DFT results

crystal & symmetry & system & measured & method & result \\
\hline
B3 Ir3 Ru2 & P6$_3$/mmc, hexagonal & - & - & r2SCAN & ρ 14.94 g/cm^3; formation energy ΔE$_{cp}$ relative to the most competing phases 34 meV per atom; cohesion energy 6.78 eV atom⁻¹; electronic DOS g(E$_F$) 0.43 per eV per atom \\
Tl3Y3WO12 & R3 & - & - & r2SCAN & volume 13.7 Å3/atom \\
Mg2ZnBeTe4 & Pmn21 & carriers: holes & - & HSE06 & m$_h$* in the lightest direction (HSE06) 0.36 m_0; HSE06-calculated hole mass m$_h$ along the highest-mass direction 1.15 m_0; assured hole density-of-states effective mass (HSE06) 0.60 m_0; valence band complexity factor N$_v$*K* from HSE06 0.9; assured HSE06 complexity factor for holes 0.9; smallest HSE06 direct gap between the top two valence bands near the band edge 0.05 eV \\
As8 Fe8 Na1 Sr3 & C2/m, monoclinic & - & - & r2SCAN & highest magnetic moment on any atom 2.87 Bohr magnetons; saturation magnetisation μ_0M_s 0.00 T; magnitude of the spin polarisation P at the Fermi energy 0.00 %; magnetic energy difference ΔE = E$_{other}$ − E$_{FM}$ (lowest-energy other order) -226 meV per magnetic atom \\
Al2 Ge1 O5 & Pnma, orthorhombic & - & - & r2SCAN & magnetization M 0.00 μB per atom \\
C6 Ge2 Hf2 Ta5 & P-3m1, trigonal & - & - & r²SCAN+rVV10 & E$_f$ -0.73 eV atom⁻¹ \\
(010) Hf1 N5 O4 Ta1 Zn7 surface & Cc, monoclinic & - & - & RPBE & C adsorption energy (RPBE) 3.77 eV \\
Al11 B14 Mo14 & Cmmm, orthorhombic & - & - & r2SCAN & magnetization M 0.00 μB per atom \\
Bi1 O9 V3 & C2/m, monoclinic & - & - & r2SCAN & ρ 5.04 g/cm^3; formation energy ΔE$_{cp}$ relative to the most competing phases 40 meV per atom; cohesion energy 5.49 eV atom⁻¹ \\
Li7 P1 Zn1 & P3m1, trigonal & - & - & r2SCAN & G 24 GPa; Young's modulus E 57 GPa \\
Ag1 Cl1 K1 Rb1 Se1 & Cmc2$_1$, orthorhombic & - & - & DD-RSH-CAM with spin-orbit coupling & calculated DD-RSH-CAM E$_g$(min. direct) − E$_g$(fundamental) 0.00 eV \\
(11-2) Fe7 Ga3 surface & C2/m, monoclinic & - & - & r2SCAN & surface energy γ 1.80 J/m2 \\
Cu1 O3 V1 & C2/m, monoclinic & - & - & r²SCAN+U & ρ 4.53 g/cm^3; formation energy ΔE$_{cp}$ relative to the most competing phases 35 meV per atom \\
SmMnSi2 & Cmcm & - & - & r2SCAN & E$_f$ -0.66 eV atom⁻¹ \\
(110) B2 Mn1 Rh5 Y2 surface & P4/mbm, tetragonal & - & - & r2SCAN & surface energy γ 2.02 J/m2 \\
zincblende boron monophosphide & - & - & band gap = 2.0 eV (300 K) & r²SCAN+rVV10 & calculated bandgap energy 1.37 eV \\